Calculations on LiRh<sub>3</sub>Au<sub>4</sub>In<sub>8</sub> (Pm-3m, no. 221) with r²SCAN yield a volume of 18.1 Å³ per atom.

Calculations on Cu<sub>2</sub>SiTe<sub>3</sub> (Cc, no. 9) with r²SCAN yield a volume of 26.0 Å³ per atom.

Calculations on TiSi<sub>2</sub>N<sub>4</sub> (R-3, no. 148) with HSE06 yield a volume of 11.4 Å³ per atom.

Calculations on Li2CaAl4Te8 (P-4) with r²SCAN yield a volume of 33.4 Å³ per atom.

Calculations on CdSiTe<sub>3</sub> (C2/m, no. 12) (ISPIN = 1) with r2SCAN+rVV10 yield a volume of 33.3 Å³ per atom.

Calculations on CoPt<sub>2</sub>Zn (I4/mmm, no. 139) with r²SCAN yield a volume of 13.9 Å³ per atom.

Calculations on Lu<sub>15</sub>UW<sub>7</sub>SbO<sub>48</sub> (P1, no. 1) with r2SCANh yield a volume of 12.1 Å³ per atom.

With HSE06, we obtain for europium hafnate (Fd-3m, no. 227) a volume of 13.3 Å³ per atom.

With r²SCAN, we obtain for Dy<sub>2</sub>O<sub>2</sub>(O<sub>2</sub>) (P-3m1, no. 164) a volume of 13.6 Å³ per atom.

With r2SCAN+rVV10, we obtain for CoTe<sub>3</sub> (P2<sub>1</sub>/c, no. 14) a volume of 23.7 Å³ per atom.

With r²SCAN, we obtain for Ti<sub>2</sub>ZnN (C2/m, no. 12) a volume of 12.9 Å³ per atom.

With r2SCAN+rVV10, we obtain for ZnH(OH) (P2<sub>1</sub>, no. 4) a volume of 11.1 Å³ per atom.

With r2SCAN+U, we obtain for Cu<sub>4</sub>NiMn<sub>7</sub>O<sub>16</sub> (C222<sub>1</sub>, no. 20) a volume of 10.3 Å³ per atom.

With HSE06, we obtain for Ag<sub>4</sub>Bi<sub>2</sub>O<sub>5</sub> (Pnna, no. 52) a volume of 17.5 Å³ per atom. Measurements on Ag4Bi2O5 (Pnna) find a volume of 16.22 Å³/atom (diffraction).

With r²SCAN, we obtain for Mg3Ga6As8 (Pmm2) a volume of 23.0 Å³ per atom.

Calculations on Y<sub>2</sub>MgNiO<sub>6</sub> (P2<sub>1</sub>/c, no. 14) with r²SCAN yield a volume of 10.7 Å³ per atom.

With r2SCAN+D4, we obtain for Nb<sub>4</sub>Te<sub>3</sub>Br<sub>5</sub> (P1, no. 1) a volume of 26.6 Å³ per atom.

Calculations on Ag<sub>2</sub>HgGeTe<sub>2</sub>S<sub>2</sub> (C2, no. 5) with r2SCAN+rVV10 yield a volume of 26.4 Å³ per atom.

Calculations on BaAg<sub>35</sub> (P-6m2, no. 187) with r²SCAN yield a volume of 18.0 Å³ per atom.

With r2SCAN+rVV10, we obtain for GdIn<sub>7</sub>Se<sub>20</sub> (P1, no. 1) a volume of 28.7 Å³ per atom.

Calculations on Li<sub>2</sub>GdAlO<sub>4</sub> (I-42m, no. 121) with HSE06 yield a volume of 10.4 Å³ per atom.

With r²SCAN, we obtain for KBaSiTe3 (C2/m) a volume of 41.9 Å³ per atom.

With r²SCAN, we obtain for CaAu (Pnma, no. 62) a volume of 25.1 Å³ per atom.

Calculations on Hf<sub>2</sub>GaC (Cmcm, no. 63) with r²SCAN yield a volume of 15.7 Å³ per atom.